Simulation summary

formula, symmetry, system, theory, result, expt.
sodium plutonium fluoride (Na2PuF6), P-3, -, r2SCAN, mean atomic volume 12.4 Å³/atom, -
barium manganese oxide (BaMnO2), Cmcm, -, r²SCAN+rVV10, volumetric mass density 6.03 g/cm3; cohesive energy per atom 5.30 eV per atom; total DOS at the Fermi energy 0.04 per eV per atom, -
beryllium indium aluminum sulfide (BeInAlS4), I-4, -, HSE06, mean atomic volume 20.7 Å³/atom, -
hexagonal GeO2, -, -, PBE, formation energy from the elements -1.58 eV per atom, formation enthalpy -131.7 kcal/mol (quartz type)
copper manganese oxide (CuMn7O12), P1, species: O2, r2SCAN, energy released on O2 uptake 3.22 eV per molecule; O2 mass uptake (step 1) 5.0 %, -
FeAsO4, I41md, -, r²SCANh, mean atomic volume 9.7 Å³/atom, FeAsO4 (P21/c): volume 12.36 Å³/atom (diffraction)
thallium gold selenide (TlAuSe), Pmma, -, PBEsol, mean atomic volume 28.5 Å³/atom, -
Ag3ReO5, R-3, -, r2SCAN, mean atomic volume 16.9 Å³/atom, -
K2NaSbS3, Cc, start: r²SCAN, GW (G₀W₀@r²SCAN), calculated E_gap 4.36 eV, -
magnesium beryllium phosphide (MgBe2P2), P-3m1, -, r2SCAN, high-frequency dielectric constant ε_∞ (r2SCAN) 8.63, -
Mn3Rh3IrSb, R3m, -, r²SCAN+rVV10, site magnetic moment (max.) 3.95 μ_B; μ_0M 1.40 T; magnitude of the spin polarisation of the Fermi-level density of states 100 %; E(lowest non-FM order) − E(FM) 41.8 meV per magnetic atom, -
magnesium molybdenum fluoride (Mg2Mo3F15), P2/m, -, r2SCAN, magnetic moment per atom 0.00 Bohr magnetons per atom, -